{"compound": "cubic K2TiRuO6", "space_group": "Fm-3m", "method": "r2SCAN+D3(BJ)-ATM", "mean atomic volume [Å³ per atom]": 11.6}
{"compound": "tetragonal BaCdGa3", "space_group": "I-4m2", "method": "PET-MAD-S 1.6 (machine-learned potential)", "lowest optical-branch frequency at the BZ center (negative for an imaginary mode) [cm-1]": 56.58}
{"compound": "L10 iron platinum", "system": "pressure: 6 GPa", "method": "SCAN", "net magnetic moment μ [μB per atom]": 1.75, "experiment": "FePt (P4/mmm) at ambient pressure: net moment 1.7 μB/atom"}
{"compound": "orthorhombic Mo5Pt3", "space_group": "Cmmm", "method": "r2SCAN", "DOS near EF (about ±0.2 eV) [states/eV per atom]": 0.689}
{"compound": "monoclinic indium orthoniobate", "space_group": "C2/m", "system": "same cell size and shape as GaNbO4", "method": "r2SCAN", "static dielectric constant": 18.4}
{"compound": "hexagonal DyAg3Ga2", "space_group": "P6/mmm", "method": "MACE-MPA-0 (machine-learned potential)", "remark": "without LO-TO splitting", "highest Γ-point phonon frequency [cm-1]": 208}
{"compound": "hcp aluminium", "method": "EAM (force field)", "mean atomic volume [Å³ per atom]": 17.0, "experiment": "Al (Fm-3m): volume 16.41 Å³/atom (diffraction)"}
{"compound": "tetragonal molybdenum monoboride", "system": "shear strain of +0.75% between the [110] and [001] directions", "method": "PBEsol", "DOS near EF (about ±0.2 eV) [states/eV per atom]": 0.333, "energy difference ΔE with respect to the unstrained lattice [meV atom⁻¹]": 0.406, "σ_shear [GPa]": 1.705}
{"compound": "tetragonal Ir5Ni", "space_group": "P4/mmm", "system": "(110) plane strained biaxially by +1%", "method": "PBEsol", "mean atomic volume [Å³ per atom]": 13.6}
{"compound": "cubic indium orthophosphate", "space_group": "F-43m", "method": "HSE06", "CBM effective mass [m_e]": 0.52}
{"compound": "rhombohedral zinc aluminum sulfide", "space_group": "R-3m", "method": "evGW0@r2SCAN", "calculated smallest valence-to-conduction band gap at the same k-point [eV]": 3.168}
{"compound": "BeInAlTeSe3", "space_group": "P1", "method": "PBEsol", "mean Te–neighbor distance (3 nearest neighbors) [Å]": 2.609}
{"compound": "tetragonal AuZn2Ga", "space_group": "P4/mmm", "method": "HISS", "calculated energy gap [eV]": 0.00}
{"compound": "HfAg2", "space_group": "P4/nmm", "system": "at 7.5 GPa", "method": "PBEsol", "remark": "without LO-TO splitting", "highest Γ-point phonon frequency [cm-1]": 190}
{"compound": "monoclinic LiScI4", "space_group": "P2/m", "method": "LDA", "remark": "doubtful", "CBM effective mass [m_e]": 0.77}
{"compound": "trigonal ZrSiC2", "space_group": "P3m1", "method": "PET-OMat-S+D3(BJ) (machine-learned potential)", "C44 [GPa]": 8.24, "νH": 0.408, "polycrystalline P-wave velocity [km s⁻¹]": 6.480, "S-wave velocity of the polycrystalline material [km s⁻¹]": 2.549, "θD^el [K]": 363.4}